Simulation summary

DFT (LDA) run on Y3InN in Pm-3m finished: mean atomic volume = 20.9 Å^3/atom
hybrid DFT (HSE06) run on rhombohedral lutetium scandium nitride (LuSc₂N) in No. 166 finished: elastic modulus C44 = -6.01 GPa
hybrid DFT (HSE06) run on ilmenite-type ZnTiO3 in R-3 finished: mean atomic volume = 10.3 Å^3/atom
DFT (LDA) run on orthorhombic LaSeO in No. 64 finished: mean atomic volume = 20.0 Å^3/atom
DFT (r2SCAN) run on NaBiHf2O6 in Imm2 finished: conduction-band effective mass = 0.61 m₀
DFT (r2SCAN) run on tetragonal Ta-Rh compound Ta₅Rh in No. 123, biaxial ε_∥ = +2%, (001) plane finished: DOS within ~0.2 eV of E_F = 0.788 states/eV per atom, E_strain = 13.27 meV per atom, avg. in-plane stress (+ = tension) = 5.796 GPa
optB88-vdW run on hexagonal Cd-Ti compound CdTi in No. 187, keeping the MgTi lattice finished: DOS within ~0.2 eV of E_F = 0.796 states/eV per atom
DFT (r2SCAN) run on orthorhombic Ti-Mo-Al compound Ti₂MoAl₅ in No. 47 finished: DOS within ~0.2 eV of E_F = 0.593 states/eV per atom
DFT-PBEsol run on hexagonal ordered Ba₀.₂₅Ca₀.₇₅Se in No. 194 finished: mean atomic volume = 27.4 Å^3/atom
DFT (r2SCAN) run on tetragonal ordered HgS₀.₅Te₀.₅ in No. 115 finished: mean atomic volume = 30.6 Å^3/atom
DFT (r2SCAN) run on IrPtSn4 in P4/mmm finished: cell length a = 4.537 angstrom, c lattice constant = 6.408 angstrom, volumetric mass density = 10.85 g/cc, average nearest-neighbor distance = 2.767 angstrom, smallest first-neighbour distance of iridium = 2.761 angstrom, maximum distance from Ir to its first-shell neighbors = 2.761 angstrom
DFT (r2SCAN) run on cubic rubidium palladium hydride (Rb₂PdH₆) in No. 225, +1.6% uniaxial deformation along [110] finished: static dielectric constant ε_0 = 5.4
hybrid DFT (HSE06) run on orthorhombic Mo-Ir-Rh compound Mo₂IrRh in No. 25 (remark: doubtful: it includes the strain energy of another functional's geometry) finished: ΔE_f = -0.29 eV atom⁻¹
r²SCAN+D3(BJ) run on rhombohedral CrSiTe₃ in No. 148, +1.6% uniaxial deformation along [1-100] finished: cell length a = 6.873 angstrom, c lattice constant = 20.68 angstrom, volumetric mass density = 5.504 g/cc, average nearest-neighbor distance = 2.523 angstrom, smallest first-neighbour distance of silicon = 2.269 angstrom, maximum distance from Si to its first-shell neighbors = 2.526 angstrom; vs measured: unstrained CrSiTe3 (hexagonal, R-3): density 5.621 g/cm³ (calculated from X-ray cell); unstrained CrSiTe3 (layered rhombohedral, R-3): a = 6.772, c = 20.671 Å (hexagonal setting, powder XRD)
hybrid DFT (HSE06) run on Cu2HgSiSe2Te2 in C2 finished: mean atomic volume = 25.4 Å^3/atom
DFT (r2SCAN) run on orthorhombic Pd-Ni-Ag-Sn compound PdNi₂AgSn₂ in No. 65, biaxial ε_∥ = +0.8%, (100) plane (remark: without LO-TO splitting) finished: ω_max(Γ) = 238 1/cm
revPBE0 run on rhombohedral thallium tungsten oxide (Tl₆WO₁₂) in No. 148 finished: mean atomic volume = 13.7 Å^3/atom
PBEsol+DMFT run on rhombohedral La-Rh-Au compound La₂Rh₃Au in No. 166 finished: calculated band-gap energy = 0.00 eV
DFT (r2SCAN) run on tetragonal LaIrGe₂Si in No. 107 finished: mean atomic volume = 19.4 Å^3/atom
PBEsol+DMFT run on YRh4P3 in P4/mmm, on the lattice of CaRh4P3 finished: largest screened d-shell local moment in the paramagnetic phase = 0.000 μ_B, largest instantaneous d-shell magnetic moment = 1.201 μ_B, mass enhancement factor = 1.081
DFT (r2SCAN) run on Nb2VIr in Ama2 finished: mean atomic volume = 15.9 Å^3/atom
hybrid DFT (HSE06) run on hexagonal Sc₄SnO₂Se in No. 187 finished: DOS within ~0.2 eV of E_F = 0.320 states/eV per atom
DFT-PBEsol run on tetragonal CaCoGeSi₂ in No. 107 finished: bulk modulus K = 106 GPa
hybrid DFT (HSE06) run on CsRbHCl in R3m, +0.8% biaxial strain in the (0001) plane finished: lowest Γ-point phonon frequency excluding acoustic modes (imaginary reported as negative) = 46.89 1/cm